Calculated properties

formula  symmetry  system  theory  volume [Å^3/atom]  measured
scandium hafnium nitride ScHf2N3  P-3m1  -  HISS+SOC  11.4  -
barium zinc germanide BaZnGe  P-6m2  -  SCAN  27.3  BaZnGe (P63/mmc): volume 27.68 Å³/atom (diffraction)
MgSnSe2  P-3m1  -  N12-SX  24.0  -
Sr-Pt-Cu-Zn compound SrPtCuZn  R3m  +2.4% uniaxial strain along [1-100]  HSEsol  21.3  -
In6Al2P5As3  Cm  -  r2SCAN+SOC  25.2  -
NbCrN  P4/nmm  -1% uniaxial strain along [001]  DFT-r2SCAN  11.0  unstrained NbCrN (P4/nmm): volume 11.36 Å³/atom (diffraction)
Ag2HgSnS2Te2  Fmm2  -  MACE-MPA-0+D3(BJ) (machine-learned potential)  28.6  -
LiGaO2  I41/amd  -  BLYP  9.6  LiGaO2 (Pna21): volume 10.75 Å³/atom (diffraction)
B1 PbTe  -  +1.2% uniaxial strain along [111]  DFT-r2SCAN  35.0  unstrained PbTe (Fm-3m): volume 33.73 Å³/atom (diffraction)
Zr4Ta4ZnAu3  I4mm  -  DFT-r2SCAN  19.0  -
Li2PbGeSe2S2  Fmm2  -  DFT-PBEsol  21.6  -
Ta-Nb-Ru compound Ta2NbRu  P4/mmm  -  PET-OMAD-S (machine-learned potential)  16.4  -